We ran DD-RSH-CAM on KSbI₄ (space group C2/m) ((100) plane strained biaxially by +1.5%) and found that its calculated smallest direct gap is 2.707 eV. We ran PET-OMAD-S (machine-learned potential) on Mg₂Ti₄CN (space group P-3m1) (-3% [0001] uniaxial strain) and found that its energy relative to the unstrained cell is 6.415 meV/atom and its uniaxial stress, positive in tension is -4.915 GPa. We ran DFT-PBEsol on FeCuSb2O6 (space group R3) and found that its density is 5.787 g/cm³, its mean distance to the nearest neighbour is 1.990 Å, its lattice constant a is 5.258 Å, its lattice constant c is 16.50 Å and its mean distance from the Sb site to its 6 nearest neighbours is 2.230 Å. When GaCuS₂ (space group R-3m) is calculated with hybrid DFT (HSE06), the volume is 19.4 Å³ per atom. When GaCuS2 (I-42d) is measured, the volume is 18.72 Å³/atom (diffraction). We ran mBEEF on ZrTiSe₄ (space group P2/m) ((001) plane strained biaxially by -1%) (remark: doubtful: the gap is so narrow that the bands may be crossed or inverted) and found that its calculated smallest direct gap is 0.281 eV. We ran DD-r²SCANH on SrCaY4O8 (space group Amm2) and found that its calculated smallest direct gap is 5.786 eV. We ran PBEsol+D3 on C2H4As4 (space group Cc) and found that its mean electron effective mass is 0.69 electron masses. When Nb₂Sn₃S₁₀ (space group C2/m) (+4.5% [010]/[100] shear strain) is calculated with PBE0, the calculated smallest direct gap is 1.511 eV.